Simulation summary

Cu3Nb2O8 (#2) / r²SCAN+rVV10 (remark: not the ground state) / highest spin moment of any atom 0.684 μ_B; vs expt.: ordered moment 0.69 μB (triclinic, polar helicoidal magnetic phase, powder, for Cu, 1.6 K)
VTeI (#11), nanosheet, 2 layers / HSE06+D3 / mean distance to the closest neighbouring atom 2.695 Å / thickness between the outermost atoms 10.39 Å / mean interlayer d-spacing 6.860 Å
TaRh (P4/nmm) / SevenNet-0 (machine-learned potential) / formation energy -0.5 eV per atom
CoCuIn (#63), Au(Co) center, 1 in 8 / N12 / density of electronic states g(E) within roughly 0.4 eV on either side of the Fermi level 0.711 states/eV per atom / spin polarisation of the electronic states near the Fermi level -5.20 % / total magnetic moment per cell 1.1 μ_B / highest spin moment of any atom 1.233 μ_B
Mg2ZnCd2HgTe6 (#8) / r2SCAN meta-GGA / CBM effective mass 0.13 m0
TiCoNiZn (F-43m), Pd substituting for Co, 1 in 8 / PET-OMat-S (machine-learned potential) / energy of substitution -0.4 eV
TiNbMoAl (#99), (110)-oriented surface, 4.6 Å film / v2-sregTM / density of electronic states g(E) within roughly 0.2 eV on either side of the Fermi level 1.279 states/eV per atom
La3GaO (#12), (010)-oriented surface, 8.7 Å film / r²SCAN+D3(BJ)-ATM / surface energy per unit area 0.9 J/m^2
Mo4S3Se3Te2 (#8), neutral Vac(S) center (site 3 of 3), 24-atom cell, from the pure elements / PET-OMat-S+D3(BJ) (machine-learned potential) / E_form 3.8 eV
PdAu2Al6 (#71), (100)-oriented surface, 6.3 Å film / SG4 (remark: doubtful: it includes the strain energy of another functional's geometry) / surface energy per unit area 1.4 J/m^2
HgZnS2, (11-20) film, about 8 Å thick (on the ordered crystal's own axes), with Te for the outermost S / MS-B86bl / computed direct gap Eg,dir 1.698 eV
CaAl2Te4 (#66) / r2SCAN meta-GGA / unit-cell parameter a 6.756 Å / length of lattice vector b 11.56 Å / c-axis lattice parameter 11.56 Å